First-principles data

We ran GFN1-xTB (tight binding) on PtS2 (Pa-3) and found that its volume is 18 Å^3/atom. Experiment gives PtS2 (P-3m1) a volume of 18.26 Å³/atom (diffraction).
When tetragonal In4NP2Sb (P-4m2) (+6.75% shear strain between [001] and [100]) is calculated with revTPSS (remark: doubtful), the electronic DOS in a window of about ±0.2 eV centered on the Fermi energy is 0.078 states/eV per atom.
We ran GGA-PBEsol on a nanosheet of vanadium(IV) sulfide (VS2) (+1.5% uniaxial strain along a shortest lattice vector) and found that its E_vac − EF is 6.0 eV.
When hexagonal ZrSiC2 (P63mc) is calculated with GGA-PBEsol, the electron effective mass is 0.45 mₑ.
We ran vdW-DF-C09 on orthorhombic InBN2 (Aem2) and found that its electron effective mass is 0.50 mₑ.
We ran GGA-PBE on Fe2BSb (P21) and found that its magnetic moment is 0.9 μB per atom.
We ran GGA-PBEsol on hexagonal Rh2Cu3Al3 (P-6m2) and found that its electronic DOS in a window of about ±0.2 eV centered on the Fermi energy is 0.428 states/eV per atom.
When AlNbO4 (P-4m2) (at 5 GPa) is calculated with optB86b-vdW, the theoretical bandgap is 2.3 eV.
When hexagonal LuNi5 (P6/mmm) (+1.2% biaxial strain in the (11-20) plane) is calculated with WC, the magnetic moment is 0.3 μB per atom.
We ran GGA-PBEsol on Sc2InAlO6 (R3) and found that its electron effective mass is 0.49 mₑ.
When orthorhombic Ti3CoPd2Ge3 (Amm2) (-0.5% uniaxial strain along [100]) is calculated with GGA-PBE, the largest Pd–ligand distance in the first coordination shell is 3.092 Å and the mean transverse strain ε_trans is 0.189 %.
We ran GGA-PBE on cubic perovskite CaVO3 (at 3 GPa) (remark: doubtful) and found that its magnetic moment is 0.1 μB per atom.
We ran GGA-PBEsol on orthorhombic RuV3O8 (Cmmm) (-1.5% uniaxial strain along [001]) and found that its magnetic moment is 0.1 μB per atom.
We ran DFT-LDA on rock-salt SnSe (Fm-3m) (-0.75% biaxial strain in the (001) plane) and found that its volume is 25 Å^3/atom. In the lab, unstrained SnSe (Fm-3m) shows a volume of 27.27 Å³/atom (diffraction).
When orthorhombic GdMnIn4 (Cmcm) is calculated with PBE+U, the magnetic moment is 0.7 μB per atom.
When monoclinic ordered Mg2Cd0.5Zn0.5As2 (Pm) (-0.5% biaxial strain in the (100) plane) is calculated with GGA-PBEsol, the largest Cd–ligand distance in the first coordination shell is 3.057 Å and the out-of-plane strain normal to (100) is 0.383 %.
We ran GGA-PBE on monoclinic Sn4Ge3 (C2/m) and found that its lattice parameter along the a axis is 13.54 Å, its cell length b is 4.360 Å, its c is 6.716 Å, its D_calc is 6.407 g cm⁻³, its mean nearest-neighbour distance is 2.920 Å and its conventional-cell β is 115.2 °.
We ran PET-MAD-S 1.6 (machine-learned potential) on hexagonal ordered Cd0.5Zn0.5S0.5Se0.5 (P-6m2) (remark: doubtful: it includes the strain energy of another functional's geometry) and found that its formation energy per atom is -0.5 eV/atom.
When hexagonal ordered WS0.5Se1.5 (P-6m2) is calculated with HSE06 hybrid DFT (remark: doubtful: it includes the strain energy of another functional's geometry), the total energy with respect to the P-3m1 configuration with 20% unlike-atom pairs is 1.355 meV per atom.
When Ru2PtNi (C2/m) is calculated with GGA-PBE, the theoretical bandgap is 0.0 eV.
We ran r2SCAN meta-GGA on hexagonal ordered W0.8Mo0.2N (P-6m2) (+0.5% uniaxial strain along [0001]) and found that its volume is 10 Å^3/atom.
When Pb2BiTaO6 (Pmm2) is calculated with GGA-PBE, the harmonic average of the effective mass of holes over crystal directions is 1.296 mₑ.
When PdAuSn8 (C222) (+0.8% biaxial strain in the (010) plane) is calculated with GGA-PBEsol (remark: doubtful), the strain-induced change in total energy is 0.881 meV per atom.
We ran GGA-PBE on monoclinic GeZrO4 (P21/m) (+2% uniaxial strain along [010], other dimensions held) and found that its strain-induced change in total energy is 2.829 meV per atom and its σ (uniaxial, tension positive) is 4.000 GPa.
We ran DFT-LDA on β-indium(II) selenide (remark: without LO-TO splitting) and found that its highest-frequency Γ mode without LO–TO splitting is 229 cm^-1. Measurements on it find a highest zone-centre phonon of 227 cm⁻¹ (micro-Raman at room temperature).
When orthorhombic TaW3O8 (Pmmm) is calculated with GGA-PBE, the electronic DOS in a window of about ±0.4 eV centered on the Fermi energy is 0.397 states/eV per atom.
When Au3Cu (Pm-3m) is calculated with WC (remark: doubtful), the electronic DOS in a window of about ±0.2 eV centered on the Fermi energy is 0.248 states/eV per atom.
We ran r2SCAN meta-GGA on layered LiCoO2 (R-3m) and found that its volume is 8 Å^3/atom. In the lab, it shows a volume of 8.04 Å³/atom (298 K, diffraction).
When hexagonal LaHg2 (P6/mmm) is calculated with GGA-PBE, the volume is 27 Å^3/atom. In the lab, it shows a volume of 25.83 Å³/atom (diffraction).
When cubic TbIn2Ga (Fm-3m) is calculated with GGA-PBEsol, the highest spin moment of any atom is 5.599 μ_B.
When wurtzite aluminium antimonide (-1.5% biaxial strain in the (10-10) plane) is calculated with HSE06@PBE, the theoretical bandgap is 1.4 eV. Experimentally, unstrained AlSb (F-43m) has a band gap of 1.65 eV (indirect).
We ran GGA-PBEsol on wurtzite aluminium nitride (P63mc) (-2.4% biaxial strain in the (10-10) plane, other dimensions held) and found that its softest optical mode frequency at q = 0 (negative if unstable) is 233.4 cm^-1 and its mean electronic dielectric constant ε∞ is 4.489. Experiment gives unstrained AlN (P63mc) an electronic permittivity of 4.6.